Simulation summary

T′-phase La₂CuO₄, +1.5% [100] uniaxial strain / LAK (remark: doubtful) / density of states within about 0.2 eV of the Fermi level: 0.106 states/eV per atom
BiSb₃S₆, two-dimensional crystal / PBE+D3 / computed smallest direct gap: 1.566 eV
HgMgSe₂ [P6₃mc] / r²SCAN+rVV10 (remark: doubtful: it includes the strain energy of another functional's geometry) / energy of formation: -0.8 eV per atom
Zr₂W₃N₅ [I4/mmm] / AM05 / density of states within about 0.2 eV of the Fermi level: 0.544 states/eV per atom
PbSrTi2O6 [Fm-3m] / DFT-PBE / computed band gap: 2.0 eV [observed: Pb0.5Sr0.5TiO3 (alloy): optical gap 3.55 eV (film)]
Sr2HfNbO6 [P4/mmm], +2.25% uniaxial strain along [110], other dimensions held / DFT (LDA) / mean distance to the nearest neighbour: 2.177 Å / shortest distance from Sr to its first shell of neighbours: 2.847 Å / longest distance from Sr to its first shell of neighbours: 2.880 Å
Ag₇CuNi₄Sn₄ [Pm], +2% (010) biaxial strain / MACE-MPA-0 (machine-learned potential) / volume: 17 Å³ per atom
HfVO4 [Pc], spins alternating (001) planes / DFT-PBEsol / density: 7.773 g/cm³ / mean distance to the nearest neighbour: 1.888 Å
Hf₂TiN₃ [C2/m], +3.6% [001] uniaxial strain / DFT-PBE / lattice constant a: 13.71 Å / lattice constant b: 3.124 Å / lattice constant c: 6.518 Å / density: 10.94 g/cm³ / mean distance to the nearest neighbour: 2.191 Å / shortest distance from Hf to its first shell of neighbours: 2.183 Å
Cs₂Au₂Br₅Cl [Fmm2] / PBE+D3 / volume: 35 Å³ per atom
MgZnSi₂O₆ [Cm], +1% (100) biaxial strain / DFT-PBEsol / lattice constant a: 12.58 Å / lattice constant b: 2.927 Å / lattice constant c: 5.665 Å / density: 3.917 g/cm³ / mean distance to the nearest neighbour: 1.712 Å / shortest distance from Mg to its first shell of neighbours: 1.995 Å
Co2NiSi6 [I4/mmm] / DFT-PBEsol / volume: 13 Å³ per atom
Y5Al3O12 [P-1] / DFT-PBE / computed smallest direct gap: 5.204 eV
AlGaHfMoO₈ [Cm] / DFT-r2SCAN / shortest distance from Mo to its first shell of neighbours: 1.766 Å / longest distance from Mo to its first shell of neighbours: 2.167 Å
rutile FeF2 [P42/mnm] / DFT-PBEsol / volume: 12 Å³ per atom [observed: volume 12.17 Å³/atom (diffraction)]
Pb₂GaSbO₆ [P4/mmm] / PET-OMat-S (machine-learned potential) (remark: without LO-TO splitting) / top optical phonon: 680 cm⁻¹
beta-Zn₂V₂O₇ / AM05 / computed smallest direct gap: 2.486 eV
MoSSe [P6₃mc] / DFT-PBEsol / computed band gap: 0.6 eV [observed: MoSSe (P3m1): band gap 1.96 eV (film, 1 layer, 13 K, scanning tunnelling spectroscopy)]
Pd₅TlSe [P4/mmm], at the lattice parameters of Pd₅CaSe / DFT-PBEsol / density of states within about 0.2 eV of the Fermi level: 0.474 states/eV per atom
ZnCuRh₄O₈ [F-43m], -2.4% (111) biaxial strain / DFT-PBE / volume: 11 Å³ per atom
TaVC2 [P4/mmm] / PET-OMAD-S (machine-learned potential) / lowest optical phonon at the zone centre (negative if imaginary): 166.9 cm⁻¹
TaWCo₄ [F-43m] / EAM (force field) / shear modulus (Hill average): 76.87 GPa / Young's modulus (Hill average): 205.3 GPa / elastic constant C11: 289.1 GPa / elastic constant C12: 167.2 GPa / elastic constant C44: 89.81 GPa / Poisson's ratio (Hill average): 0.335
Pb2HfTiO6 [P4mm] / SevenNet-l3i5+D3(BJ) (machine-learned potential) (remark: without LO-TO splitting) / top optical phonon: 761 cm⁻¹
HfWSiGe [Pmmm] / MACE-MPA-0 (machine-learned potential) / energy of formation: -0.1 eV per atom